First-principles data

LiSnSe2 in Cm | r2SCAN+rVV10 | volume: 25.9 Å³ per atom
K3Au7 in Cmmm, spin polarisation off | DFT (r2SCAN) | volume: 26.6 Å³ per atom
Ni2Zn11 in I-43m | DFT (r2SCAN) | volume: 13.2 Å³ per atom [lab value: volume 13.65 Å³/atom (diffraction)]
A15 Mo3Pt in Pm-3n | revTPSS | volume: 15.3 Å³ per atom [lab value: volume 15.50 Å³/atom (diffraction)]
spinel cadmium gallate | DFT (r2SCAN) | volume: 11.4 Å³ per atom
cesium magnesium trichloride in P63/mmc | r2SCAN+rVV10 | volume: 27.4 Å³ per atom
Hf2TiN3 in P63/mmc | DFT (r2SCAN) | volume: 11.0 Å³ per atom
alpha-Sr2CrO4 in I4/mmm | DFT (r2SCAN) | volume: 12.8 Å³ per atom [lab value: Sr2CrO4 (Pna21): volume 14.80 Å³/atom (diffraction)]
Ta2N in P-31m | DFT (r2SCAN) | volume: 13.3 Å³ per atom
hexagonal yttrium orthoferrite in P63/mmc | DFT (r2SCAN) | volume: 12.5 Å³ per atom [lab value: YFeO3 (Pnma): volume 11.19 Å³/atom (diffraction)]
Sb8S3 in R-3m | vdW-DF3-opt2 | volume: 27.7 Å³ per atom
NaAgGa2O4 in P-3m1 | DFT (r2SCAN) | volume: 11.1 Å³ per atom
Li9Mn10O20 in P1 | r2SCAN+U | volume: 9.4 Å³ per atom
Fe3SnC in Pm-3m | DFT (PBEsol) | volume: 10.8 Å³ per atom
Ti6GaSb in Pm-3 | DFT (r2SCAN) | volume: 17.0 Å³ per atom
AgAl3As2Te2 in P-4m2 | r2SCAN+rVV10 | volume: 26.3 Å³ per atom
K2SiP2 in Ibam | LAK | volume: 27.0 Å³ per atom
CaMo2O4 in Fd-3m | r2SCAN+U+rVV10 | volume: 13.5 Å³ per atom
CaNi5 in P6/mmm | DFT (r2SCAN) | volume: 13.4 Å³ per atom
Ba6Ca7H26 in P-1, spin polarisation off | DFT (r2SCAN) | volume: 15.4 Å³ per atom
NaCuMg3V3O12 in C2/c | r2SCAN+U | volume: 11.9 Å³ per atom
Ti2GeN in P63/mmc | DFT (r2SCAN) | volume: 12.8 Å³ per atom
SrCaCl2F2 in P4/nmm | r2SCAN+rVV10 | volume: 18.1 Å³ per atom
KCo2Se3 in Cmcm | r2SCANh | volume: 25.2 Å³ per atom
barium zinc oxysulfide in Cmcm | DFT (r2SCAN) | volume: 19.5 Å³ per atom [lab value: volume 19.47 Å³/atom (240 K, diffraction)]
LiAg4F5 in P3m1 | DFT (r2SCAN) | volume: 13.5 Å³ per atom
Mn2Fe3Al4 in P-3m1 | DFT (r2SCAN) | volume: 13.1 Å³ per atom
NiHf2N2 in P-3m1 | DFT (r2SCAN) | volume: 14.3 Å³ per atom
α-V2O5 in Pmmn | r2SCAN+U | volume: 12.8 Å³ per atom [lab value: volume 12.80 Å³/atom (292 K, diffraction)]
antiperovskite lithium oxychloride | DFT (r2SCAN) | volume: 11.4 Å³ per atom
K3VO4 in Pnma, no spin | r2SCAN+U | volume: 17.4 Å³ per atom [lab value: K3VO4 (I-42m): volume 17.82 Å³/atom (diffraction)]
Ni3CdGe2 in P6/mmm | DFT (r2SCAN) | volume: 14.6 Å³ per atom